Computed values

Compound	Space group	System	Functional	Remark	Result	measured
MnS	R-3m, no. 166	H_i^0 defect, 28-site supercell	HSE	-	computed widest gap near the Fermi level 2.376 eV; computed gap between filled and empty levels 2.376 eV; net spin moment of the cell 1 μB; largest spin moment on one atom 4.398 μB	-
ScIn2GaN4	P3m1	neutral In-on-Ga antisite, 32-atom cell	HSE	-	computed widest gap near the Fermi level 1.743 eV; computed gap between filled and empty levels 1.743 eV	-
Al4As3Sb	Pmm2, no. 25	-	TPSS	-	computed widest gap near the Fermi level 0.899 eV; computed gap between filled and empty levels 0.899 eV	-
MnPS3	C2/m, no. 12	V_S^0 defect (site 1 of 2), 30-site supercell	rev-vdW-DF2	-	computed widest gap near the Fermi level 0.759 eV; computed gap between filled and empty levels 0.759 eV	undoped MnPS3 (C2/m): band gap 3.0 eV
W4SeTe7	Cm, no. 8	Se_Te^0 defect (site 3 of 7), 24-site supercell	r²SCAN	-	computed widest gap near the Fermi level 0.868 eV; computed gap between filled and empty levels 0.868 eV	-
Al2MgO4	R3m, no. 160	-	revPBE	-	computed widest gap near the Fermi level 4.583 eV; computed gap between filled and empty levels 4.583 eV	-
w-BN	P6_3mc, no. 186	V_B^0 defect, 48-site supercell	PBE0	-	computed widest gap near the Fermi level 4.535 eV; computed gap between filled and empty levels 2.788 eV; net spin moment of the cell 3 μB; largest spin moment on one atom 0.482 μB	undoped BN (hexagonal, P63/mmc): band gap 6.4 eV (approximate)
6H-SiC	-	-	LDA	-	computed widest gap near the Fermi level 1.974 eV; computed gap between filled and empty levels 1.974 eV	band gap 3.02 eV (6H, 298 K)
RbThCuS3	Cmcm	neutral Cu vacancy, 36-atom cell	r²SCAN	-	computed widest gap near the Fermi level 2.469 eV; computed gap between filled and empty levels 0.000 eV	-
SnAl2Ga2O8	C2/m, no. 12	P_O defect (next to 2 Al and 1 Sn), P doping level: 6.25%	HSE06@PBE	-	computed widest gap near the Fermi level 1.923 eV; computed gap between filled and empty levels 1.923 eV; largest spin moment on one atom 0.301 μB	-
YLa5O9	R3, no. 146	V_O^0 defect (site 5 of 5), 30-site supercell	GGA-PBEsol	-	computed widest gap near the Fermi level 3.136 eV; computed gap between filled and empty levels 0.512 eV	-
AlGa4In3P8	Pm, no. 6	-	HSE06+D3(BJ)	-	computed widest gap near the Fermi level 1.871 eV; computed gap between filled and empty levels 1.871 eV	-
GeC3	P-4m2, no. 115	-	HSE06@PBE	-	computed widest gap near the Fermi level 2.336 eV; computed gap between filled and empty levels 2.336 eV	-
Al2YLaO6	R32, no. 155	Ba_La defect, 1-in-4 replacement	GGA-PBE	-	computed widest gap near the Fermi level 4.522 eV; computed gap between filled and empty levels 0.000 eV	-
GaInSSe	-	Mg_In defect in a sheet, 1-in-9 replacement	GGA-PBE	-	computed widest gap near the Fermi level 0.900 eV; computed gap between filled and empty levels 0.383 eV	-
MgF2	Imma, no. 74	-	HSE06@PBE	-	computed widest gap near the Fermi level 8.561 eV; computed gap between filled and empty levels 8.561 eV	MgF2 (P42/mnm): band gap 12.0 eV
NaH6Al3Se2O14	R-3m	neutral H vacancy, 26-atom cell	GGA-PBEsol	-	computed widest gap near the Fermi level 2.660 eV; computed gap between filled and empty levels 0.551 eV	-
MgO	Fm-3m	-	HSE06@PBE	-	computed widest gap near the Fermi level 6.633 eV; computed gap between filled and empty levels 6.633 eV	band gap 7.8 eV (direct)
Mg2SrAs2	P-3m1, no. 164	Li_Mg defect, at a (0001) biaxial strain of -3% (ordered structure's axes), site fraction 1/12	SCAN	-	computed widest gap near the Fermi level 1.648 eV; computed gap between filled and empty levels 0.000 eV	-
Al7P2As5	R3m	Mg substituting for Al (site 7 of 7), 1 in 28	GGA-PBE	doubtful: the moment doesn't fit the electron count, so bands are partly filled on this k-mesh	computed widest gap near the Fermi level 1.186 eV; computed gap between filled and empty levels 0.000 eV	-
NaLi3S2	Fd-3m	neutral F interstitial, 24-atom cell	PBE0	-	computed widest gap near the Fermi level 4.126 eV; computed gap between filled and empty levels 0.000 eV; net spin moment of the cell 1 μB; largest spin moment on one atom 0.128 μB	-
ZrHf3S8	C2/m, no. 12	V_S^0 defect (site 3 of 4), 24-site supercell	HSE	doubtful: the moment doesn't fit the electron count, so bands are partly filled on this k-mesh	computed widest gap near the Fermi level 0.984 eV; computed gap between filled and empty levels 0.000 eV; net spin moment of the cell 0.500 μB; largest spin moment on one atom 0.059 μB	-
Al2SeS	R3m, no. 160	V_S^0 defect, 28-site supercell	HSE06@PBE	-	computed widest gap near the Fermi level 1.751 eV; computed gap between filled and empty levels 1.751 eV	-
GaAl2N3	Cmc21	-	LDA	-	computed widest gap near the Fermi level 3.083 eV; computed gap between filled and empty levels 3.083 eV	GaAl2N3 (alloy, P63mc): band gap 4.87 eV (film, optical transmittance and reflectance)